Computed values

L10 AuCu, (1 0 1) face, 11.1 Å film by DFT-HSE06 => computed band gap 0.0 eV
La3Pt3P2 (space group Cmcm), (1 1 0) face, 7.8 Å film by DFT-HSE06 => computed band gap 0.0 eV
MgZr2Au3, slab cut parallel to the (101) plane, about 12 Å thick ({301} on the underlying tetragonal axes) by DFT-HSE06 => computed band gap 0.0 eV
BaRh2F12 (space group P-1), two-dimensional (2D) nanosheet, 1 layer by HISS => computed band gap 3.1 eV
LaTi2Ga4, slab cut parallel to the (100) plane, about 14 Å thick (on the ordered crystal's own axes) by HISS => computed band gap 0.0 eV
Ga3Al2Sb5 (space group C2), (1 0 0) face, 14.5 Å film by DFT-HSE06 => computed band gap 0.9 eV [lab value: Al0.4Ga0.6Sb (alloy, F-43m): band gap 1.16 eV (300 K, cast ingot, p-type 8.6e17 to 2.8e18 cm-3, optical)]
ReTe2 (space group P-1) by DFT (LDA) => computed band gap 0.4 eV
Cs2BaI4 (space group C2/m) by DFT-HSE06 => computed band gap 4.5 eV
Ba4PdAu (space group C2/c), (0 0 1) face, 9.5 Å film by DFT-HSE06 => computed band gap 0.0 eV
Hg2Zn2S2TeSe (space group Cm) by mBJ => computed band gap 0.8 eV
SrY4Rh5 (space group P4/mmm), (1 1 0) face, 4.8 Å film by DFT-HSE06 => computed band gap 0.0 eV
Ir2Pt (space group I4/mmm) by r2SCAN+SOC => computed band gap 0.0 eV
SrZrSe3 (space group Pnma), (010) surface, 5.9 Å film by HISS => computed band gap 2.6 eV
Ti4IrCu, slab cut parallel to the (110) plane, about 8 Å thick by DFT-PBEsol => computed band gap 0.0 eV
Ca3W2N6 (space group I4/mmm) by HISS+SOC => computed band gap 0.0 eV
La4PSeS2 (space group I-4m2) by DFT (LDA) => computed band gap 0.0 eV
TiAlV2C4 (space group C2/m) by HSEsol => computed band gap 0.0 eV
PtSnTe (space group Pca21) by r2SCAN+SOC (remark: doubtful: the gap is so narrow that the bands may be crossed or inverted) => computed band gap 0.1 eV
TiAl2 (space group P2/m) by DFT-HSE06 => computed band gap 0.0 eV
Sc4AgCu (space group P4/mmm), (1 1 0) face, 9.1 Å film by vdW-DF-cx => computed band gap 0.0 eV
Mg4Sc5Ni (space group P4/mmm), (1 0 1) face, 12.6 Å film by DFT-HSE06 => computed band gap 0.0 eV
Ga3PAs2 (space group C2221), (110) surface, 5.3 Å film by DFT-r2SCAN (remark: doubtful: the cells may differ in a second way, such as a distortion that only some of them made, so their differences needn't come from the stated change) => computed band gap 1.5 eV
Ga2SeS (space group Pmn21) by GW (G0W0 from r2SCAN) => computed band gap 2.5 eV
LaScTiIr2 (space group I-4m2) by DFT-r2SCAN => computed band gap 0.0 eV
IrCu3 (space group P63/mmc) by DFT-PBEsol => computed band gap 0.0 eV
SrAu5Ga (space group I-4m2), (1 0 0) face, 10.7 Å film by DFT-r2SCAN => computed band gap 0.0 eV
CrRuIrGa, slab cut parallel to the (110) plane, about 10 Å thick, with Mo for the outermost Cr by DFT-PBEsol => computed band gap 0.0 eV
InSb (space group P42/mnm), (1 0 0) face, 11.9 Å film by DFT-HSE06 => computed band gap 1.0 eV [lab value: bulk InSb (F-43m): band gap 0.16 eV]
La4RuZn3 (space group Fmmm) by DFT-PBEsol => computed band gap 0.0 eV
PtPd3 (space group P-6m2), (11-20) surface, 8.2 Å film by DFT-PBEsol => computed band gap 0.0 eV
SnSe (space group P21/m) by DFT-HSE06 => computed band gap 0.6 eV [lab value: SnSe (orthorhombic distorted rocksalt): band gap 0.9 eV]
Y6GaAs2, slab cut parallel to the (10-10) plane, about 14 Å thick (on the ordered crystal's own axes), with La for the outermost Y by DFT-HSE06 => computed band gap 0.0 eV